Simulation summary

## NaCrS2 (space group P-3m1), (11-20) surface, 7.0 Å film
DFT-PBEsol results
electron affinity χ: 4.04 eV

## zinc-blende SiC, (110) face, 13.9 Å thick hydrogen-passivated film
DFT-PBE results
electron affinity χ: 3.30 eV

## rock-salt PbSe (space group Fm-3m), (110) surface, 4.4 Å film
DFT-PBE results
electron affinity χ: 3.26 eV
measured: PbSe (Fm-3m): electron affinity = 4.2 eV

## Sn2CGe (space group R3m), (11-20) surface, 3.9 Å film
DFT-PBEsol results
electron affinity χ: 4.09 eV

## tetragonal LaNbO₄, (001) face, 8.8 Å thick layer
DFT (LDA) results
electron affinity χ: 3.43 eV

## Ta₂O₅ (space group Cmmm), (010) face, 6.5 Å thick layer
DFT-PBEsol results
electron affinity χ: 3.73 eV
measured: Ta2O5 (phase not stated): electron affinity = 3.3 eV

## PbCdSSe (space group P6₃mc), (101̄0) face, 3.6 Å thick layer
HSE06@PBE results
electron affinity χ: 3.51 eV

## CuPt-ordered InP₀.₅As₀.₅, (112̄0) face, 8.4 Å thick layer
revPBE results
electron affinity χ: 3.76 eV

## Mg₃SSe₂ (space group I4̄m2), (100) face, 4.1 Å thick layer
DFT-r2SCAN results
electron affinity χ: 2.66 eV

## Cd₂AsBr (space group P3m1), (112̄0) face, 6.2 Å thick layer
DFT-PBEsol results
electron affinity χ: 4.72 eV

## GaP, (110) face, 7.7 Å thick layer
HSE06@PBE results
electron affinity χ: 3.94 eV
measured: electron affinity = 3.74 eV ((110) face, photoemission ionisation energy less the band gap)

## BP (space group P6̄m2), 2D form, 2 monolayers
optB86b-vdW results
remark: doubtful
electron affinity χ: 4.55 eV